First-principles data

orthorhombic Ga5NAs4 in Imm2 was studied in optB86b-vdW (remark: doubtful: it includes the strain energy of another functional's geometry), where its enthalpy of formation equals -0.2 eV per atom.
HfTa2 in P-62m was studied in PBEsol, where its enthalpy of formation equals 0.3 eV per atom.
trigonal TlCu3O2 in P-3m1 was studied in MACE-MPA-0 (machine-learned potential), where its enthalpy of formation equals -0.5 eV per atom.
ZrTaGa in P4/nmm was studied in SevenNet-l3i5 (machine-learned potential), where its enthalpy of formation equals -0.4 eV per atom.
Within PBEsol, hexagonal Rh3Cd in P63/mmc is found to have an enthalpy of formation of 0.1 eV per atom.
CaAuSb in P63mc was studied in r²SCAN, where its enthalpy of formation equals -0.9 eV per atom.
rhombohedral ZrGe4SiN8 in R3m was studied in BLYP (remark: doubtful: it includes the strain energy of another functional's geometry), where its enthalpy of formation equals 0.0 eV per atom.
tetragonal MgAl2Te4 in P4/nbm was studied in PBEsol, where its enthalpy of formation equals -0.4 eV per atom.
monoclinic Y3AgO6 in P2/m was studied in HSE06 (remark: doubtful: it includes the strain energy of another functional's geometry), where its enthalpy of formation equals -2.7 eV per atom.
Within PET-OMat-S (machine-learned potential), hexagonal Sc3IrGa5 in P-62m is found to have an enthalpy of formation of -0.7 eV per atom.
orthorhombic CsRbAuBi in Ama2 was studied in GAM (remark: doubtful: it includes the strain energy of another functional's geometry), where its enthalpy of formation equals -0.3 eV per atom.
ZrIn2 in Fddd was studied in PBEsol, where its enthalpy of formation equals -0.1 eV per atom. Measurements on ZrIn2 (I41/amd) find a formation enthalpy of -114.6 kJ/mol (298 K, drop solution calorimetry in liquid aluminium).